Computed values

Task: estimate the PBEsol0 result for LiNa2CuSe2 (P-6m2, #187) (-0.5% biaxial strain in the (0001) plane).
Answer: calculated bandgap 2.2 eV

Task: estimate the DFT (LDA) result for In4AlGaAs4Sb2 (P3m1, #156) (-1.6% uniaxial strain along [1-100]).
Answer: calculated bandgap 0.0 eV

Q: What does hybrid DFT (HSE06) give for In4AsSb3 (Amm2, #38) (remark: doubtful: the step to a band edge, which was taken from another method's bands, may not hold here)?
A: The calculated bandgap is 0.0 eV.

Task: estimate the TPSS result for RuAl2 (I4/mmm, #139) (at 5 GPa).
Answer: calculated bandgap 0.0 eV
Measurements on RuAl2 (Fddd) at ambient pressure find a band gap of 0.3 eV (polycrystal, 95% dense, Arrhenius fit of resistivity above 500 K).

Task: estimate the HSE06@PBE result for chalcopyrite BeSiN2 (-0.8% uniaxial strain along [001]).
Answer: calculated bandgap 4.8 eV

Q: What does r²SCANh give for SrTeO3 (P2_1/m, #11)?
A: The calculated bandgap is 2.6 eV.

Q: What does DFT (LDA) give for In4ISe2S (Cm, #8) (at 1 GPa)?
A: The calculated bandgap is 0.0 eV.

Task: estimate the WC result for HfZr2TiO8 (Pmm2, #25).
Answer: calculated bandgap 2.4 eV

Task: estimate the DFT (PBE) result for Sc2Zr2Al3 (P6/mmm, #191) (on the lattice of Sc2Ta2Al3).
Answer: calculated bandgap 0.0 eV

Q: What does GW (G₀W₀@PBE) give for GeSiN2O (P2_1, #4) (+1.5% biaxial strain in the (100) plane)?
A: The calculated bandgap is 5.5 eV.

Task: estimate the DFT (PBE) result for maldonite (Au2Bi) (at 0.5 GPa).
Answer: calculated bandgap 0.0 eV
In experiments on Au2Bi (Fd-3m) at ambient pressure, the band gap is 0 eV (a metal, no gap).

Q: What does HSE06@PBE give for MgPbS2 (Pmmn) (+2% uniaxial strain along [100])?
A: The calculated bandgap is 1.8 eV.

Task: estimate the SCAN result for SnSi7 (P3m1) (+3.6% uniaxial strain along [0001]).
Answer: calculated bandgap 0.0 eV

Task: estimate the PW91 result for ZrMoSiGe (P4/mmm).
Answer: calculated bandgap 0.0 eV

Task: estimate the MS2 result for As2SiWO8 (Pm, #6).
Answer: calculated bandgap 2.3 eV

Q: What does DFT (LDA) give for lacunar spinel V4GaS8 (F-43m, #216) (+2.4% uniaxial strain along [001])?
A: The calculated bandgap is 0.0 eV.
In experiments on unstrained V4GaS8 (cubic lacunar spinel, F-43m), the band gap is 0.26 eV (single crystal, 300 K, infrared reflectivity).

Q: What does hybrid DFT (HSE06) give for cubic BaTiO3 (Pm-3m)?
A: The calculated bandgap is 3.1 eV.
In the lab, it shows a band gap of 3.41 eV (thermal gap from high-temperature equilibrium conductivity (above 600 C), conductivity minimum vs PO2).

Q: What does PW91 give for rutile SnO2?
A: The calculated bandgap is 0.7 eV.
Experiment gives it a band gap of 3.6 eV (tetragonal).

Task: estimate the GW (G₀W₀@PBE) result for h-BN (+2% uniaxial strain along [11-20]).
Answer: calculated bandgap 5.0 eV
Experimentally, unstrained BN (P63/mmc) has an optical gap of 5.96 eV (deep-UV photoluminescence).

Q: What does HSE06@PBE give for HfSiC2 (P6_3mc, #186)?
A: The calculated bandgap is 1.7 eV.

Q: What does PW91 give for Mo2N (R-3m, #166) (-0.75% biaxial strain in the (0001) plane)?
A: The calculated bandgap is 0.0 eV.
As measured, unstrained Mo2N (phase not stated) has a band gap of 0 eV (a metal, no gap).

Task: estimate the DFT (LDA) result for Mo4SSe7 (Cm, #8) (+1.6% biaxial strain in the (100) plane).
Answer: calculated bandgap 0.6 eV

Q: What does DFT (PBE) give for W2TiVO8 (Immm) (-2.4% biaxial strain in the (001) plane) (remark: not the ground state)?
A: The calculated bandgap is 0.0 eV.

Q: What does hybrid DFT (HSE06) give for tetradymite-type Sb2SeTe2 (+2% biaxial strain in the (0001) plane) (remark: doubtful: the step to a band edge, which was taken from another method's bands, may not hold here)?
A: The calculated bandgap is 0.0 eV.
Measurements on unstrained Sb2SeTe2 (R-3m) find a band gap of 0.34 eV (296 K, optical transmission).